Computed values

With PBEsol, we obtain for rock-salt MgSe a volume of 20.2 Å³ per atom. With PBEsol, we obtain for InAl<sub>3</sub>N<sub>4</sub> in No. 8 (ε_[001] = -1%, uniaxial) a volume of 11.6 Å³ per atom. Calculations on WMo in No. 65 (+1.5% biaxial strain parallel to (010)) with LAK yield a volume of 16.7 Å³ per atom. Calculations on CdCl<sub>2</sub> in No. 166 (ε_[11-20] = -1%, uniaxial) with PET-OMat-S+D3(BJ) (machine-learned potential) yield a volume of 25.1 Å³ per atom. Experimentally, unstrained CdCl2 (R-3m) has a volume of 24.94 Å³/atom (diffraction).